Calculated properties

| Compound | Symmetry | Theory | Volume [Å^3/atom] | experiment |
|---|---|---|---|---|
| Pr$_2$O$_2$Se | P$\bar{3}$m1 | MACE-MPA-0 (machine-learned potential) | 20.4 | volume 19.66 Å³/atom (diffraction) |